Computed values

At the DFT-r2SCAN level, CdO (P4_2/mnm, no. 136) shows a lattice parameter along the a axis of 6.089 Å and a lattice parameter c of 3.663 Å.
According to r2SCAN+D4, Cs3TeF (Pm-3m, no. 221) has a cell volume per atom of 39 Å³ per atom.
According to DFT-PBEsol, the (111) facet of vacancy-ordered double perovskite Cs2SnI6 (13.3 Å film) has an ionisation energy of 5.6 eV. Experimentally, Cs2SnI6 (Fm-3m) has an ionisation energy of 5.94 eV (powder, 300 K, UPS).
At the PBE+D3(BJ) level, the (110) facet of Na2S (Fm-3m, no. 225) (6.8 Å film) shows a calculated minimum direct band gap of 2.313 eV.